Computed values

With SevenNet-0 (machine-learned potential), we obtain for rock-salt NbC [Fm-3m, No. 225] (+1.6% biaxial strain parallel to (001)) a softest optical mode frequency at q = 0 (negative if unstable) of 320.8 1/cm.

With MACE-MPA-0 (machine-learned potential), we obtain for MnFeCo₃Pd₃ [P4mm, No. 99] (+1.6% biaxial strain parallel to (001)) a strain energy per atom of 2.842 meV per atom and a mean biaxial stress (tension positive) of 2.067 GPa.

With DFT-PBE, we obtain for Ba₂ScTaO₆ [P4/mmm, No. 123] (-2.4% biaxial strain parallel to (001)) (remark: doubtful) a m_h* (harmonic average over directions) of 1.621 mₑ.

With PBE0@PBE, we obtain for InGa₇Se₇S [P3m1, No. 156] (+2% axial strain along [11-20] at fixed cross-section) a theoretical E_gap of 1.90 eV.

Calculations on In₂B₂PAs₃ [R3m, No. 160] with revTPSS yield a mean density of states in a window of roughly ±0.2 eV centred on E_F of 0.181 states/eV per atom.

Calculations on MgZnO₂ [R3m, No. 160] with rigid-ion Morse (force field) (remark: without LO-TO splitting) yield a highest-frequency Γ mode without LO–TO splitting of 647 1/cm.

With DFT-r2SCAN, we obtain for SnZnS2 [P-6m2] (remark: doubtful: it includes the strain energy of another functional's geometry) a formation enthalpy of -0.53 eV atom⁻¹.

With DFT-PBEsol, we obtain for rock-salt MnO (remark: not the ground state) a theoretical E_gap of 0.00 eV. Experimentally, it has a band gap of 4.1 eV (powder, O K-edge x-ray emission and absorption).

With DFT-PBEsol, we obtain for Zn3HgSe4 [Pm] a distance from selenium to the closest atom in its first coordination shell of 2.414 Å and a longest Se bond length in the first coordination shell of 2.627 Å.

With DFT (LDA), we obtain for hexagonal WSi₂ [P6₄22, No. 181] a softest optical mode frequency at q = 0 (negative if unstable) of 156.7 1/cm.

With DFT-PBEsol, we obtain for wurtzite CdSe [P63mc] a V/N of 28.3 A^3/atom. Experiment gives it a volume of 28.05 Å³/atom (diffraction).

Calculations on BiNbO₄ [Cmmm, No. 65] with DFT-PBEsol yield a V/N of 14.0 A^3/atom. As measured, BiNbO4 (P-1) has a volume of 13.55 Å³/atom (diffraction).